[DFT (r2SCAN)] CrHf7Zr8O32 [I-42m]: atomic volume = 11.0 Å3/atom
[DFT (r2SCAN)] Cu2CdSiTe2S2 [C2]: atomic volume = 23.2 Å3/atom
[r2SCAN+rVV10] orthorhombic BaGe2: atomic volume = 29.9 Å3/atom [lab value: BaGe2 (I41/amd): volume = 27.76 Å³/atom (diffraction)]
[HSEsol] Mg7Cd8GeSe8S8 [Cm]: atomic volume = 25.3 Å3/atom
[r2SCAN+rVV10] B2Te3 [Cc], nonmagnetic calculation: atomic volume = 22.2 Å3/atom
[revTPSS] niobium nitride Nb5N6 [P6_3/mcm]: atomic volume = 11.1 Å3/atom [lab value: volume = 11.02 Å³/atom (diffraction)]
[DFT (r2SCAN)] gadolinium indium oxide Gd3InO [Pm-3m]: atomic volume = 22.6 Å3/atom
[DFT (r2SCAN)] ε-Ag2V4O11 [C2/m]: atomic volume = 12.0 Å3/atom [lab value: volume = 12.13 Å³/atom (diffraction)]
[r2SCAN+D4] Ge2As2Te5 [P-3m1]: atomic volume = 27.4 Å3/atom
[DFT (r2SCAN)] yttrium nickel boride Y3Ni7B2 [P6_3/mmc]: atomic volume = 13.1 Å3/atom
[DFT (r2SCAN)] Ba5Sb2O2 [C2/m]: atomic volume = 34.3 Å3/atom
[r2SCAN+U] Sr2MnMoO6 [P21/c]: atomic volume = 12.8 Å3/atom [lab value: volume = 12.81 Å³/atom (diffraction)]
[DFT (r2SCAN)] samarium erbium silicide Sm2ErSi2 [P4/mbm]: atomic volume = 24.5 Å3/atom
[HSEsol] Zn8Ge8Sb15O [C2]: atomic volume = 26.5 Å3/atom
[hybrid DFT (HSE06)] Cr4Sn3Ru(PO4)8 [Cm]: atomic volume = 11.8 Å3/atom
[r2SCAN+rVV10] RhSbTe [P2_13]: atomic volume = 22.1 Å3/atom
[DFT (r2SCAN)] Y3NTe3 [P2_1/c]: atomic volume = 28.6 Å3/atom
[r2SCANh] Zn8Ge4Si4P15N [P1]: atomic volume = 18.7 Å3/atom
[hybrid DFT (HSE06)] magnesium tin carbide Mg32SnC15 [Im-3m]: atomic volume = 14.0 Å3/atom
[r2SCAN+D4] Zr2GeAsTe2 [P-4m2]: atomic volume = 24.0 Å3/atom
[DFT (r2SCAN)] PrAuIn [P-62m]: atomic volume = 24.7 Å3/atom [lab value: volume = 23.93 Å³/atom (diffraction)]
[DFT (r2SCAN)] Sn6SiO8 [P6_3mc]: atomic volume = 18.3 Å3/atom [lab value: volume = 18.77 Å³/atom (diffraction)]
[hybrid DFT (HSE06)] bismuth indium oxide BiInO2 [P6_3/mmc]: atomic volume = 16.6 Å3/atom
[DFT (r2SCAN)] ScAsO3 [P2_1/m]: atomic volume = 16.3 Å3/atom
[PBE0] magnesium oxide MgO [Fm-3m]: atomic volume = 9.3 Å3/atom [lab value: volume = 9.34 Å³/atom (296 K, diffraction)]
[r2SCAN+U] hafnium vanadium oxide HfV3O9 [Cc]: atomic volume = 16.8 Å3/atom
[rev-vdW-DF2] InAsS3 [Cmc2_1]: atomic volume = 21.9 Å3/atom
[DFT (r2SCAN)] copper titanium sulfide Cu4TiS4 [I-42m]: atomic volume = 17.2 Å3/atom
[DFT (r2SCAN)] zirconium vanadium nitride ZrV2N [P4/nmm]: atomic volume = 13.3 Å3/atom
[hybrid DFT (HSE06)] hexagonal InGaO3: atomic volume = 11.5 Å3/atom [lab value: volume = 11.42 Å³/atom (diffraction)]
[DFT (r2SCAN)] cobalt phosphide CoP3 [Im-3]: atomic volume = 14.2 Å3/atom [lab value: volume = 14.33 Å³/atom (diffraction)]
[r2SCANh] magnesium mercury zinc oxide MgHg8Zn7O16 [C2/m]: atomic volume = 13.4 Å3/atom